1. AlCuNi (Imm2): PET-OMAD-S (machine-learned potential) (remark: without LO-TO splitting) maximum zone-center phonon frequency (no LO-TO splitting) 306 1/cm
2. AlBAs₂ (P3m1): PBEsol (remark: without LO-TO splitting) maximum zone-center phonon frequency (no LO-TO splitting) 623 1/cm
3. TaRhAl2 (P4/mmm), on the lattice of TaRhCo2: r²SCAN (remark: without LO-TO splitting) maximum zone-center phonon frequency (no LO-TO splitting) 476 1/cm
4. α-Zr (P6₃/mmc): r²SCAN (remark: without LO-TO splitting) maximum zone-center phonon frequency (no LO-TO splitting) 145 1/cm
5. Zn₂BeS₃ (P3m1), (101̄0)-plane biaxial strain: +1%: PBEsol (remark: without LO-TO splitting) maximum zone-center phonon frequency (no LO-TO splitting) 575 1/cm
6. cubic Mg₂Si: SevenNet-l3i5 (machine-learned potential) (remark: without LO-TO splitting) maximum zone-center phonon frequency (no LO-TO splitting) 197 1/cm [expt.: highest zone-centre phonon 267 cm⁻¹ (at 300 K)]
7. hexagonal close-packed Y: PET-OMat-S (machine-learned potential) (remark: without LO-TO splitting) maximum zone-center phonon frequency (no LO-TO splitting) 141 1/cm
8. rock-salt LiI, +2% uniaxial strain parallel to [001]: PBEsol (remark: without LO-TO splitting) maximum zone-center phonon frequency (no LO-TO splitting) 174 1/cm [expt.: LiI (Fm-3m): highest zone-centre phonon 144 cm⁻¹ (film, far-infrared transmission)]